Crystal & Symmetry & System & Method & Remark & Result & experimental value \\
\hline
pilsenite (Bi4Te3) & R-3m & gap: HSE06, wavelength: 193, period: 100, width: 30, height: 150 & Meep, on r²SCAN & - & wire-grid extinction ratio at 193 nm 13.8 dB; wire-grid transmittance at 193 nm 25 % & - \\
SrTeO4 & Pbcn, orthorhombic & - & Meep, on r²SCAN+rVV10 with the gap of HSE06 & - & efficiency of a flat lens's zone at 532 nm 16.5 % & - \\
CaMnSi & P4/nmm, tetragonal & - & HSE06 & - & free path beyond which half of the heat is carried at 300 K by the Boltzmann equation in HSE06 44.5 nm; share of the heat-carrying phonons' scattering that is by four-phonon collisions at 300 K by the Boltzmann equation in HSE06 4.4 % & - \\
PbTaSe2 & P-6m2 & - & r2SCAN & - & volume 23.4 Å³/atom & volume 23.96 Å³/atom (diffraction) \\
ZrCo3B2 & P6/mmm, hexagonal & - & r²SCAN+rVV10 & - & shear modulus 147 GPa; Young's modulus 373 GPa & - \\
hexagonal TbPdAl & - & - & r2SCAN & 4f moments left out & net moment 0.00 μB/atom & - \\
Er6Ni2Sn (011) & Immm, orthorhombic & without spin polarization & r2SCAN & - & work function 3.30 eV & - \\
ZnTe & - & - & r²SCAN+rVV10 & - & lattice thermal conductivity in its best direction at 300 K by the Boltzmann equation in r2SCAN 20.56 W/(m K) & - \\
MgFeCrO4 & P4122, tetragonal & - & r²SCAN+U & - & energy of formation -2.37 eV/atom & - \\
Mg4ZnO5 & C2/m & - & G0W0 with spin-orbit coupling & - & computed band gap 6.54 eV & - \\
Ga2SiTe & I-42d & - & HISS & - & computed band gap by HISS 1.64 eV; computed excess of the least direct gap over the band gap by HISS 0.12 eV & - \\
double perovskite LiLa2NbO6 & - & - & HSEsol & - & net moment 0.00 μB/atom & - \\